DFT results

Calculations on BaRh2Sb2 [P4/nmm] with r2SCAN+rVV10 yield a density of 8.51 g/cm³, an energy above the convex hull of competing phases of 22 meV per atom, an E_coh of 4.68 eV/atom and a total DOS at the Fermi energy of 0.52 per eV per atom. With DFT (r2SCAN), we obtain for ZrCu [P4/nmm] a density of 7.42 g/cm³, an energy above the convex hull of competing phases of 40 meV per atom, an E_coh of 4.92 eV/atom and a total DOS at the Fermi energy of 0.59 per eV per atom. Experimentally, ZrCu (amorphous, metallic glass) has a density of 7.33 g/cm³. Calculations on AgAl3P2Te2 [P-4m2] with r2SCAN+rVV10 yield an atomic volume of 24.9 Å^3/atom. With r2SCAN+rVV10, we obtain for the (20-1) surface of GaAl2Te3 [C2/m] a γ_surf of 0.12 J/m². Calculations on the (001) surface plane of Ti2CuHg [P4/nmm] (slab: large) with the study of adsorption in BEEF-vdW (on RPBE's structures) yield a σ_BEEF-vdW(ΔE_ads(F)) of 0.23 eV. Calculations on the (010) surface plane of AsP3S6 [Pc] (against: water) with HSE06, as a correction to r2SCAN+rVV10 yield a HSE06 ionization potential of 6.29 eV and an electron affinity (EA) from the HSE06 hybrid functional of 3.37 eV. With DFT (r2SCAN), we obtain for Co3Al [Pm-3m] an atomic volume of 11.5 Å^3/atom. With r2SCAN+U, we obtain for Ba8Y4CuW3O24 [I4/mmm] a density of 6.80 g/cm³ and an energy above the convex hull of competing phases of 19 meV per atom. With DFT (r2SCAN), we obtain for Ti3Al7Ge2 [C2/m] a theoretical energy gap of 0.00 eV. Calculations on ordered SiTe0.5Se1.5 [P4_2nm] with hybrid DFT (HSE06) yield a theoretical energy gap of 1.03 eV. Calculations on LiCaMg4Cr4Si5O20(AsO4) [I-4c2] with r2SCAN+U yield an energy above the convex hull of competing phases of 50 meV per atom. With DFT (r2SCAN), we obtain for Sr3HfGe2O9 [P-3m1] a modulus of elasticity in shear of 120 GPa and an E of 295 GPa. With r2SCANh, we obtain for Pb16Zr4Ti12O47Se [I4mm] a net magnetization of 0.00 μB/atom. With r2SCAN+rVV10, we obtain for BiIn4Te3 [R-3m] a density of 7.32 g/cm³, an energy above the convex hull of competing phases of 41 meV per atom, an E_coh of 2.86 eV/atom and a total DOS at the Fermi energy of 0.30 per eV per atom. Calculations on YHfAu6 [P21/m] with DFT (r2SCAN) yield a density of 15.95 g/cm³, an energy above the convex hull of competing phases of 8 meV per atom, an E_coh of 4.50 eV/atom and a total DOS at the Fermi energy of 0.34 per eV per atom. Calculations on Ag8NbP7N16 [C2] with hybrid DFT (HSE06) yield an atomic volume of 11.5 Å^3/atom. With r2SCAN+rVV10, we obtain for Bi3Ga5O12 [R3c] an atomic volume of 11.4 Å^3/atom. With DFT (r2SCAN), we obtain for Sc2Hf2ZrN5 [I4/mmm] a net magnetization of 0.00 μB/atom. Calculations on PbBi7PdGa15O36 [P1] with r2SCANh yield a theoretical band-gap energy (incl. SOC) of 2.59 eV, a density of 7.28 g/cm³ and an energy above the convex hull of competing phases of 8 meV per atom. Calculations on SrSc7In7TiF48 [P1] with r2SCAN0 yield a theoretical energy gap of 7.14 eV. Calculations on MgIn2S4 [Fd-3m] with r2SCAN+rVV10 yield an atomic volume of 22.3 Å^3/atom. In experiments on MgIn2S4 (Fd-3m), the volume is 21.80 Å³/atom (diffraction). With DFT (r2SCAN), we obtain for the (001) surface plane of ordered CuInTe0.5S1.5 [C2] a γ_surf of 0.43 J/m². With DFT-PBEsol, we obtain for Zn8B12O25 [P-43m] a modulus of elasticity in shear of 89 GPa and an E of 224 GPa. With DFT (r2SCAN), we obtain for the (001) surface plane of TaPt5Al [P4/mmm] an E_vac − EF of 4.69 eV.